Task: estimate the HSE06 result for 21R-SiC (R3m, no. 160) (uniaxially strained by +1.2% along [1-100]).
Answer: calculated smallest direct gap 3.906 eV
Experiment gives unstrained SiC (cubic, F-43m) a smallest direct gap of 6.0 eV (300 K).

Task: estimate the r²SCAN result for Ga3Al2AsSb4 (Imm2, no. 44) (remark: without LO-TO splitting).
Answer: highest zone-center phonon 346 cm⁻¹

Task: estimate the rSCAN result for strontium scandium zirconium oxide (SrSc2ZrO6) (P-3m1, no. 164) (remark: doubtful: it includes the strain energy of another functional's geometry).
Answer: formation energy -3.58 eV per atom

Q: What does PBEsol give for lanthanum magnesium nitride (La3MgN) (P4/mmm, no. 123) (cell parameters taken from La3ZnN)?
A: The resistivity times mean free path, ρλ (along c) is 20.89 10⁻¹⁶ Ω m².

Q: What does r²SCAN+rVV10 give for Ti2Au4Ni2B (I4/mmm)?
A: The formation energy is -0.03 eV per atom.

Task: estimate the HSE06 result for Ca2GeS3 (P-3m1).
Answer: calculated smallest direct gap 2.547 eV and hole mass (harmonic mean over directions) 0.742 m_e

Task: estimate the r²SCAN result for BaKAuF6 (C2) (on the lattice of BaAgAuF6) (remark: without LO-TO splitting).
Answer: highest zone-center phonon 637 cm⁻¹

Q: What does HSE06 give for KInC2O6 (R-3, no. 148)?
A: The calculated band gap is 5.37 eV.

Q: What does WC give for scandium silver selenide (ScAgSe2) (P-3m1, no. 164)?
A: The calculated band gap is 0.57 eV.

Q: What does vdW-DF3-opt2 give for Mg2SiGeAs4 (I-4, no. 82)?
A: The volume is 24.5 Å³ per atom.

Q: What does r²SCAN give for Lu (P63/mmc)?
A: The resistivity times mean free path, ρλ (in the basal plane) is 15.44 10⁻¹⁶ Ω m² and the resistivity times mean free path, ρλ (along c) is 5.933 10⁻¹⁶ Ω m².

Task: estimate the r²SCAN result for beta-Ge3N4 (at 10 gigapascals) (remark: without LO-TO splitting).
Answer: highest zone-center phonon 970 cm⁻¹
Measurements on Ge3N4 (Fd-3m) at ambient pressure find a highest zone-centre phonon of 854 cm⁻¹ (polycrystal, Raman).

Q: What does SevenNet-l3i5 (machine-learned potential) give for the Ti-Sn compound TiSn (I4/mmm, no. 139)?
A: The volume is 21.0 Å³ per atom.

Task: estimate the MACE-MPA-0 (machine-learned potential) result for Pb3Zn2SeSTe3 (Cm, no. 8).
Answer: transverse speed of sound in a polycrystal 1.079 km/s and elastic Debye temperature 111.8 K

Task: estimate the LDA result for Ca6Sn2NF (Fm-3m).
Answer: highest zone-centre vibration of the computed cell 452.4 cm⁻¹

Q: What does optB86b-vdW give for aluminum nickel phosphide (AlNiP) (P4/nmm, no. 129)?
A: The volume is 13.3 Å³ per atom.

Task: estimate the HSE06+D3 result for Sr2CdI6 (P-31m) (at 4.5 GPa).
Answer: volume 35.6 Å³ per atom

Task: estimate the HSEsol result for 4H-SnS2 (uniaxially strained by -1.2% along [11-20]).
Answer: calculated band gap 1.99 eV
Experimentally, unstrained SnS2 (4-layer polytype, P63mc) has a band gap of 2.22 eV (optical absorption).

Task: estimate the B1WC result for As2Se3 (P-3m1, no. 164).
Answer: calculated band gap 1.03 eV
Measurements on As2Se3 (amorphous) find an optical gap of 1.76 eV (298 K, Tauc gap).

Q: What does HSE06 give for iron antimonide (FeSb2) (I4/mcm, no. 140) (cell parameters taken from FeBi2) (remark: doubtful; without LO-TO splitting)?
A: The highest zone-center phonon is 120 cm⁻¹.
In the lab, unstrained FeSb2 (orthorhombic Pnnm) shows a highest zone-centre phonon of 276.9 cm⁻¹ (single crystal, 5 K, infrared reflectance).

Q: What does optB88-vdW give for Rh2PdAl3 (P4/mmm)?
A: The density of states within about 0.2 eV of the Fermi level is 0.342 states/eV per atom.

Task: estimate the PET-MAD-S 1.6 (machine-learned potential) result for the Hf-Ta-W-Mo compound HfTaWMo (Pmmm, no. 47).
Answer: volume 17.5 Å³ per atom

Task: estimate the PET-OMAD-S (machine-learned potential) result for RbMgAuS2 (Cmme) (remark: without LO-TO splitting).
Answer: highest zone-center phonon 369 cm⁻¹

Task: estimate the r²SCAN result for emplectite CuBiS2 (at 1.5 gigapascals).
Answer: lattice constant a 6.167 Å, lattice constant b 3.884 Å, lattice constant c 14.33 Å, density 6.514 g/cm³, mean distance to the nearest neighbour 2.355 Å and shortest distance from S to its first shell of neighbours 2.269 Å
Experiment gives CuBiS2 (Pnma) a = 6.134, b = 3.911, c = 14.548 Å (diffraction, on the paper's own axes). Experiment gives CuBiS2 (emplectite, Pnma) at ambient pressure a density of 6.393 g/cm³ (single crystal, X-ray density, X-ray diffraction).

Q: What does PBEsol give for AlScGa (P63/mmc) (on the lattice of MgScGa)?
A: The density of states within about 0.2 eV of the Fermi level is 0.652 states/eV per atom.

Task: estimate the PET-OMat-S (machine-learned potential) result for Na2CdGeSe4 (I-42m).
Answer: bulk modulus 22 GPa

Q: What does PBEsol give for Ca2Ga4SO7 (R3m, no. 160)?
A: The volume is 12.4 Å³ per atom.

Task: estimate the r²SCAN0 result for Al3P2As (C222) (at 3 GPa).
Answer: calculated band gap 2.81 eV

Task: estimate the HSE06 result for palladium nickel arsenide (PdNiAs) (P-62m, no. 189).
Answer: lowest optical phonon at the zone centre (negative if imaginary) 95.46 cm⁻¹

Task: estimate the PBEsol result for MgCd2S3 (P3m1) (+2.4% biaxial strain in the (0001) plane) (remark: without LO-TO splitting).
Answer: highest zone-center phonon 346 cm⁻¹

Task: estimate the LDA result for K2SnH6 (Fm-3m).
Answer: elastic constant C44 12.13 GPa, Poisson's ratio (Hill average) 0.284, longitudinal speed of sound in a polycrystal 3.530 km/s, transverse speed of sound in a polycrystal 1.938 km/s and elastic Debye temperature 269.3 K

Task: estimate the r²SCAN result for the Co-Ni-Ga compound CoNiGa2 (P4/mmm, no. 123).
Answer: magnetic moment 0.29 μB per atom